{"compound": "CuAu-I-type GaSb₀.₅As₀.₅", "system": "(110) in-plane biaxial strain of -0.8%", "method": "DFT (LDA)", "lowest optical phonon at the zone centre (negative if imaginary) [cm⁻¹]": 59.71}
{"compound": "GeTe2", "space_group": "P42/mnm", "method": "LAK", "density of states within about 0.2 eV of the Fermi level [states/eV per atom]": 0.763}
{"compound": "rhombohedral ordered Ta₀.₆₂₅Nb₀.₃₇₅C", "space_group": "R3̄m, No. 166", "method": "MACE-MPA-0 (machine-learned potential)", "volume [Å³ per atom]": 11.3}
{"compound": "TlGaSeTe", "system": "2D sheet", "method": "DFT-PBEsol", "mean distance to the nearest neighbour [Å]": 2.655, "height between the outermost atoms [Å]": 5.220, "lattice constant a [Å]": 4.075, "mean distance from the Tl site to its 4 nearest neighbours [Å]": 2.683}
{"compound": "orthorhombic Sn₂PbSi", "space_group": "Pmm2, No. 25", "system": "(001) in-plane biaxial strain of -1.5%", "method": "DFT (LDA)", "remark": "doubtful", "density of states within about 0.2 eV of the Fermi level [states/eV per atom]": 0.055}
{"compound": "WMoS4", "system": "sheet", "method": "DFT-PBE", "lowest optical phonon at the zone centre (negative if imaginary) [cm⁻¹]": 141.1}
{"compound": "tetragonal NaCu₄S₃", "space_group": "P4/mmm, No. 123", "method": "DFT (r2SCAN)", "density [g/cm³]": 4.780, "mean distance to the nearest neighbour [Å]": 2.422, "lattice constant a [Å]": 3.778, "lattice constant c [Å]": 9.086, "mean distance from the Na site to its 20 nearest neighbours [Å]": 3.448}
{"compound": "tetragonal Ca₂BiTaO₆", "space_group": "P4/mmm, No. 123", "method": "r2SCAN+rVV10", "density of states within about 0.2 eV of the Fermi level [states/eV per atom]": 0.103}
{"compound": "orthorhombic PbSnSTe", "space_group": "Pmmn, No. 59", "system": "+1.2% uniaxial deformation along [001]", "method": "DFT-PBE", "calculated band gap [eV]": 0.00}
{"compound": "monoclinic InGaO₃", "space_group": "Cm, No. 8", "system": "(010) in-plane biaxial strain of -2.4%", "method": "DFT-PBEsol", "volume [Å³ per atom]": 11.7, "expt.": "unstrained InGaO3 (P63/mmc): volume = 11.42 Å³/atom (diffraction)"}
{"compound": "orthorhombic Tl₂NiAlF₇", "space_group": "Imma, No. 74", "method": "PBE+U", "energy of formation [eV per atom]": -2.79}
{"compound": "orthorhombic ordered Mo₀.₇₅W₀.₂₅S₂", "space_group": "Pmm2, No. 25", "method": "GLLB-SC", "remark": "doubtful", "mean electron mass [electron masses]": 0.72}
{"compound": "monoclinic NiPS₃", "space_group": "C2/m, No. 12", "system": "(001) in-plane biaxial strain of +1%", "method": "PET-OMat-S+D3(BJ) (machine-learned potential)", "energy relative to the unstrained cell [meV/atom]": 1.742, "mean in-plane stress, positive in tension [GPa]": 1.562}
{"compound": "orthorhombic NaLaZr₂O₆", "space_group": "Pmma, No. 51", "system": "Pmma chemical order, 67% hetero-pairs", "method": "MACE-MPA-0 (machine-learned potential)", "highest zone-centre vibration of the computed cell [cm⁻¹]": 744.8, "energy relative to the Imm2 order [meV/atom]": -2.852}
{"compound": "orthorhombic CoNi₃Si₈", "space_group": "Cmmm, No. 65", "system": "(001) in-plane biaxial strain of +2%", "method": "DFT-PBE", "longest distance from Co to its first shell of neighbours [Å]": 2.343, "strain normal to the (001) plane [%]": -1.397}
{"compound": "rhombohedral ordered In₀.₄Ga₀.₆As", "space_group": "R3m, No. 160", "method": "HSE06+D3(BJ)", "calculated smallest direct gap [eV]": 0.594, "expt.": "In0.4Ga0.6As (alloy, F-43m): band gap = 0.9 eV (polycrystal, direct, n-type, extrapolated to 0 K, optical absorption)"}
{"compound": "hexagonal TlSr₂AsCl₂", "space_group": "P6̄m2, No. 187", "system": "using the KSr₂AsCl₂ cell parameters", "method": "DFT-PBE", "density of states within about 0.2 eV of the Fermi level [states/eV per atom]": 0.510}
{"compound": "MgCdSiGeO6", "space_group": "R3", "method": "mBJ", "hole mass (harmonic mean over directions) [m_e]": 2.165}
{"compound": "rhombohedral AgCoO₂", "space_group": "R3̄m, No. 166", "system": "strained +1.5% in shear between [0001] and [112̄0]", "method": "hybrid DFT (HSE06)", "calculated smallest direct gap [eV]": 3.455}
{"compound": "trigonal HfZrSe₂Te₂", "space_group": "P3̄m1, No. 164", "system": "(0001) in-plane biaxial strain of +1.5%", "method": "rev-vdW-DF2", "density of states within about 0.2 eV of the Fermi level [states/eV per atom]": 0.258, "energy relative to the unstrained cell [meV/atom]": 4.299, "mean in-plane stress, positive in tension [GPa]": 1.551}
{"compound": "trigonal ordered Sc₀.₅Al₀.₅N", "space_group": "P3m1, No. 156", "method": "PBE+rVV10L", "remark": "without LO-TO splitting", "top optical phonon [cm⁻¹]": 659}
{"compound": "FeIn2S4", "space_group": "Fd-3m", "method": "DFT-PBEsol", "volume [Å³ per atom]": 20.7}
{"compound": "monoclinic InAlGa₂As₄", "space_group": "Cm, No. 8", "method": "DFT-PBE", "energy of formation [eV per atom]": -0.33}
{"compound": "Ga2AlAs3", "space_group": "P3m1", "system": "+2.4% biaxial strain in the (0001) plane, other dimensions held", "method": "PW91", "mean electron mass [electron masses]": 0.04}